| Compound | Symmetry | Theory | Atomic volume [Å^3/atom] | experiment |
|---|---|---|---|---|
| LaBiNi2O6 | Pc, No. 7 | r2SCAN+U | 12.0 | - |
| LiFe4HfN5 | Cm, No. 8 | DFT-r2SCAN | 11.2 | - |
| GdPt5 | P6/mmm, No. 191 | DFT-PBE | 18.6 | - |
| beta-VO(SO4) | - | r2SCAN+U | 11.8 | volume 11.70 Å³/atom (292 K, diffraction) |